Calculated properties

theta-aluminium oxide, +1.6% uniaxial strain along [010], other dimensions held by HSE06@PBE -> calculated band gap 6.56 eV; vs experimental value: unstrained Al2O3 (θ, C2/m): band gap = 7.4 eV
tetragonal perovskite calcium manganate by PBE -> calculated band gap 0.56 eV; vs experimental value: CaMnO3 (Pnma): optical gap = 1.55 eV (at room temperature, from the onset of optical conductivity)
AlInN2 (space group P4/mmm) by GW (G0W0 from PBE) -> calculated band gap 2.06 eV; vs experimental value: Al0.5In0.5N (alloy, wurtzite, P63mc): optical gap = 2.56 eV (film, sputtered on sapphire, degenerate n-type 10^20-10^21 cm-3, Burstein-Moss shifted)
ordered Zr0.25Ti0.75O2 (space group C222), +1.5% biaxial strain in the (010) plane by PBEsol -> calculated band gap 2.09 eV